Calculated properties

According to MS1, bismuth on the silver site in trigonal AgAlS2 (silver aluminum sulfide) in P3m1, trigonal (1/9 substitution) has a net spin magnetisation per cell of 1.997 Bohr magnetons and a largest atomic spin magnetic moment of 0.503 Bohr magnetons.
At the SCAN+rVV10 level, platinum on the palladium site (next to 4 Pd and 8 V) in tetragonal V2Pd3 in I4/mmm, tetragonal (1/15 substitution) shows a density of states N(E) averaged over approximately EF ± 0.4 eV of 0.884 states/eV per atom.
At the HSE06 hybrid DFT level, tetragonal Pb4SnS5 in I4/m, tetragonal shows a volume of 26 Å^3/atom.
At the rev-vdW-DF2 level, monoclinic Pd2PtNiS8 in C2/m, monoclinic shows a density of states N(E) averaged over approximately EF ± 0.4 eV of 0.216 states/eV per atom and an energy of mixing ΔE_mix (reference states: Pt3NiS8 and Pd3NiS8, both in space group R-3m) of -0.239 meV atom⁻¹.
At the PET-MAD-S 1.6 (machine-learned potential) level, tetragonal ordered IrIn0.2Al0.8 in P4/mmm, tetragonal shows a single-crystal elastic constant C44 of 113.0 GPa, a ν_VRH of 0.277, a polycrystalline longitudinal sound velocity of 4.905 km s⁻¹, an aggregate shear-wave velocity VS of 2.724 km s⁻¹ and a Debye temperature from elastic constants of 373.4 K.
At the DFT (PBEsol) level, a (100) thin film of CaMgPt2Al (~10 Å thick, outermost Al replaced by Ga) shows a work function of 3.8 eV.
According to sX-LDA, the (110) face of cubic LaPt in Fm-3m, cubic (t_film = 8.4 Å) has a work function of 3.5 eV.
At the HSE12 level, the (10-10) face of trigonal MgCd3Zn2S6 in P31m, trigonal (t_film = 12.0 Å) shows a computed lowest direct band-gap energy E_dir of 3.478 eV.
At the DFT (PBEsol) level, Ta7Ir6 in R-3m shows a bulk modulus B0 of 288 GPa.
At the r2SCAN meta-GGA level, the (010) face of orthorhombic TiTaMo3 in Fmm2, orthorhombic (t_film = 4.5 Å) shows a density of states N(E) averaged over approximately EF ± 0.2 eV of 0.990 states/eV per atom.
According to optB88-vdW, monoclinic Cu2BiF8 in C2/m, monoclinic (remark: doubtful: it includes the strain energy of another functional's geometry) has an E_f of -1.8 eV/atom.
At the r2SCAN meta-GGA level, the (010) face of imiterite (Ag2HgS2) (t_film = 11.8 Å) shows a computed Eg of 0.9 eV.
At the r2SCAN meta-GGA level, the (100) face of monoclinic Pd4AuSn in C2/m, monoclinic (t_film = 12.5 Å) shows a work function of 4.4 eV.
According to SCAN+rVV10, the (010) face of monoclinic In2GaP2Sb in Cm, monoclinic (t_film = 8.4 Å) has a computed Eg of 1.3 eV.
At the PBEsol+D3(BJ) level, arsenic on the tellurium site (next to 1 Bi and 5 Sb) in a sheet of BiSb3Se4Te2 (1/4 substitution) (remark: doubtful) shows a net spin magnetisation per cell of 0.322 Bohr magnetons and a largest atomic spin magnetic moment of 0.033 Bohr magnetons.
According to r2SCAN+rVV10, W substituting for V in CaV2O5 in Pmmn (1 in 8) (remark: doubtful) has a net spin magnetisation per cell of 0.148 Bohr magnetons and a largest atomic spin magnetic moment of 0.927 Bohr magnetons.
According to r2SCAN meta-GGA, tetragonal PtNiGe in P4/nmm, tetragonal has a density of states N(E) averaged over approximately EF ± 0.4 eV of 0.215 states/eV per atom.
According to r2SCAN meta-GGA, molybdenum on the gallium site in SC16 gallium arsenide (1/16 substitution) has a lattice parameter along the a axis of 6.965 Å, an average nearest-neighbor distance at the 4-coordinate dopant site of 2.530 Å and a volume change per atom of 0.148 %.
According to HSEsol, hexagonal TiFeSi in P-62m, hexagonal has a density of states N(E) averaged over approximately EF ± 0.4 eV of 0.396 states/eV per atom, a spin polarisation in the vicinity of the Fermi level of -34.04 % and a largest atomic spin magnetic moment of 2.530 Bohr magnetons.
According to r2SCAN meta-GGA, the (001) face of tetragonal Ta2Ru in I4/mmm, tetragonal (t_film = 14.5 Å) has a density of states N(E) averaged over approximately EF ± 0.2 eV of 1.112 states/eV per atom.
According to HSE06 hybrid DFT, Sr substituting for Ca in BaCaIr2N2 in P-4m2 (1 in 4) has a density of states N(E) averaged over approximately EF ± 0.4 eV of 0.206 states/eV per atom.
According to OFR2, orthorhombic TaPtSi in Pnma, orthorhombic has a density of states N(E) averaged over approximately EF ± 0.4 eV of 0.512 states/eV per atom.
At the GW (G0W0 from PBE) level, orthorhombic ordered Sn0.125Si0.375Ge0.5C in Fmm2, orthorhombic shows a computed Eg of 2.2 eV.
At the SevenNet-l3i5 (machine-learned potential) level, Co substituting for Ni in Ru2Ni in Cmcm (1 in 12) shows a substitution energy E_sub of -0.1 eV.
At the HSE06 hybrid DFT level, a neutral Rh vacancy (site 1 of 2) in Rh3Ni in I4/mmm (32-atom cell) (remark: doubtful) shows a net spin magnetisation per cell of 21.14 Bohr magnetons.
At the HSE06 hybrid DFT level, the (10-10) face of hexagonal CePtIn in P-62m, hexagonal (t_film = 13.0 Å) shows a work function of 3.0 eV.
As measured, undoped MnSe (NaCl type, Fm-3m) has a band gap of 2.5 eV. According to AM05, aluminum on the manganese site in tetragonal MnSe (manganese selenide) in I-4m2, tetragonal (1/16 substitution) (remark: doubtful: the moment doesn't fit the electron count, so bands are partly filled on this k-mesh) has a computed widest gap in the density of states around EF of 1.276 eV and a computed HOMO-LUMO gap of 0.000 eV.
At the MACE-MPA-0 (machine-learned potential) level, a neutral tin antisite on the gold site in orthorhombic AuCu4Sn3 in Pmm2, orthorhombic (32-atom simulation cell, with respect to the elemental phases) shows a ΔEf of -0.3 eV.
At the DFT (PBEsol) level, rhombohedral Ba3UFeSe6 in R-3c, rhombohedral (remark: not the ground state) shows a density of states N(E) averaged over approximately EF ± 0.4 eV of 0.850 states/eV per atom, a spin polarisation in the vicinity of the Fermi level of 34.04 % and a largest atomic spin magnetic moment of 2.907 Bohr magnetons.
According to DFT-LDA, cubic SnC7 in P-43m, cubic has a hole effective mass (harmonic mean over directions) of 0.372 m₀.
When ZnSnSb2 (I-42d) is measured, the longitudinal speed of sound is 4.028 km/s (polycrystal, 295 K, ultrasonic pulse echo), the transverse speed of sound is 2.302 km/s (polycrystal, 295 K, ultrasonic pulse echo) and the Debye temperature is 243 K (polycrystal, from elastic constants, from pulse-echo speeds of sound extrapolated to zero porosity). According to DFT-LDA, ZnSnSb2 in I-42d has a single-crystal elastic constant C44 of 34.03 GPa, a ν_VRH of 0.274, a polycrystalline longitudinal sound velocity of 3.826 km s⁻¹, an aggregate shear-wave velocity VS of 2.135 km s⁻¹ and a Debye temperature from elastic constants of 227.6 K.
At the SOGGA level, orthorhombic ordered Hf0.5Zr2.5GaO in Amm2, orthorhombic shows a volume of 16 Å^3/atom.